PBE gives NaLi2CuTiSe4 (P-42m) ((001) plane strained biaxially by -1%) a calculated band gap E_g of 1.59 eV.

PBEsol predicts that WV7N8 (P-3m1) has an electronic DOS in a window of about ±0.4 eV centered on the Fermi energy of 0.411 states/eV per atom.

r²SCAN+D3(BJ) predicts that ordered GaP0.75As0.25 (P-4m2) ((001) plane strained biaxially by -0.8%) has a V/N of 20.7 Å^3/atom.

PBE predicts that an isolated sheet of MoSeTe has an average in-plane Young's modulus of the sheet of 90.94 N/m.

optB88-vdW predicts that PbSi2N4 (P2_1/m) has an E_f of -0.33 eV per atom.

PBE gives Ta3Ga2 (P4/mbm) ((110) biaxial strain, ε_∥ = +2%, ε_⊥ = 0) a mean nearest-neighbor separation of 2.606 Å, a shortest Ta nearest-neighbour distance of 2.643 Å and a longest Ta–X distance (X = first-shell neighbor) of 2.795 Å.

optB88-vdW gives ordered Ge0.25Sn0.75C (R3m) an E_f of 1.00 eV per atom.

r2SCAN predicts that Mg2CdZn3O6 (Pmmm) ((001) plane strained biaxially by -0.8%) has a calculated band gap E_g of 1.58 eV.

PBE gives cubic LaAlO3 an E_f of -3.27 eV per atom. Measurements on LaAlO3 (perovskite, R-3c) find a formation enthalpy of -1801.6 kJ/mol (298 K).

LDA gives an isolated sheet of CdO (lattice parameters set to SnO values) a lowest optical-branch frequency at the BZ center (negative for an imaginary mode) of 69.84 cm-1.

MACE-MPA-0 (machine-learned potential) predicts that hexagonal-diamond Ge (P63/mmc) has a V/N of 23.6 Å^3/atom. Measurements on Ge (Fd-3m) find a volume of 22.63 Å³/atom (298 K, diffraction).

PBE+D3(BJ) predicts that ReMoS3Se (P3m1) has a ρ_calc of 7.240 g/cm3, a mean nearest-neighbor separation of 2.417 Å, an a-axis length of 3.134 Å, a cell length c of 12.33 Å and a mean distance between the rhenium site and the 6 closest atoms of 2.473 Å.